* filled skutterudite Ru<sub>4</sub>CeSb<sub>12</sub>: r2SCAN+D3 calculated band gap 0.00 eV [measured: optical gap 0.05 eV (filled skutterudite, optical)]
* SnZrPd<sub>2</sub> (Fm-3m): MS2 lattice constant a 6.579 Å [measured: a = 6.561 Å (cubic MnCu2Al-type full Heusler, 300 K, powder XRD)]
* alpha-indium(I) chloride, on the r2SCAN+rVV10 structure: LC-ωPBE calculated band gap 6.77 eV
* A-type lanthanum oxide: r2SCAN0 formation energy from the elements -3.75 eV atom⁻¹ [measured: formation enthalpy -1800 kJ/mol (298 K)]
* half-Heusler TiNiSn (F-43m): BLYP elastic modulus C<sub>33</sub> 190 GPa, elastic modulus C<sub>44</sub> 58.0 GPa, elastic modulus C<sub>66</sub> 58.0 GPa
* filled skutterudite Ru<sub>4</sub>LaSb<sub>12</sub>: r2SCAN+D4 G<sub>iso</sub> 57.6 GPa, polycrystalline elastic modulus E 147 GPa, ν (polycrystalline) 0.273, elastic modulus C<sub>11</sub> 215 GPa, elastic modulus C<sub>12</sub> 53.9 GPa, elastic modulus C<sub>13</sub> 53.9 GPa [measured: C11 167.6 GPa (single crystal, 77 K, ultrasound)]
* filled skutterudite Fe<sub>4</sub>LaSb<sub>12</sub>: DFT-PBE formation energy from the elements -0.21 eV atom⁻¹
* CuSiO<sub>3</sub>·H<sub>2</sub>O (R-3): B3LYP G<sub>iso</sub> 43.9 GPa, polycrystalline elastic modulus E 114 GPa, ν (polycrystalline) 0.301, elastic modulus C<sub>11</sub> 153 GPa, elastic modulus C<sub>12</sub> 69.2 GPa, elastic modulus C<sub>13</sub> 61.2 GPa
* Pb<sub>3</sub>BiP<sub>3</sub>O<sub>12</sub> (Cc): HSEsol mean atomic volume 14.6 Å^3/atom
* zinc-blende indium arsenide: SCAN bulk elastic modulus 58 GPa [measured: bulk modulus 57.9 GPa (from measured elastic constants)]
* hcp chromium monohydride: DFT-r2SCAN formation energy from the elements 0.04 eV atom⁻¹ [measured: formation enthalpy -6 kJ/mol (298 to 423 K)]
* KNb3O8 (Cmcm), on the r2SCAN structure: an optimally tuned hybrid with spin-orbit coupling calculated band gap 4.94 eV [measured: optical gap 3.06 eV (solid-state synthesis, photocatalyst powder)]
* Ba3Cr2O8 (R-3m): PBE+U Cr spin moment 0.77 μB
* Pb3BiV3O12 (Cc), on the r2SCAN structure: DD-RSH-CAM with spin-orbit coupling calculated band gap 4.41 eV
* lithium azide (LiN<sub>3</sub>) (C2/m): rVV10 bulk elastic modulus 42 GPa [measured: bulk modulus 19.1 GPa (equation of state)]
* molybdenum borocarbide (Mo<sub>2</sub>BC) (Cmcm): revTPSS longitudinal sound velocity 8.33 km/s, transverse sound velocity v<sub>t</sub> 4.80 km/s, Debye temperature 728 K [measured: Debye temperature 529 K (complex orthorhombic, calorimetric, nominal composition)]